{"compound": "Zr2RhGe2", "space_group": "P4/mbm", "method": "r2SCAN", "volume [Å³/atom]": 17.5}
{"compound": "Ni2DyGe2", "space_group": "#139", "method": "r2SCAN", "volume [Å³/atom]": 15.8}
{"compound": "NpUSr2O6", "space_group": "#14", "method": "r2SCAN+U", "volume [Å³/atom]": 16.0}
{"compound": "GdI3O9", "space_group": "#14", "method": "r2SCAN", "volume [Å³/atom]": 15.3, "expt.": "volume = 15.49 Å³/atom (diffraction)"}
{"compound": "AgCsTe", "space_group": "#187", "method": "r2SCAN+rVV10", "volume [Å³/atom]": 36.6}
{"compound": "Sb2TeSe5", "space_group": "Cmcm", "method": "r2SCAN+rVV10", "volume [Å³/atom]": 31.7}
{"compound": "VNbO4", "space_group": "#15", "method": "r2SCAN+U", "volume [Å³/atom]": 10.2}
{"compound": "AlGa3Au4Y2", "space_group": "#115", "method": "r2SCAN", "volume [Å³/atom]": 19.5}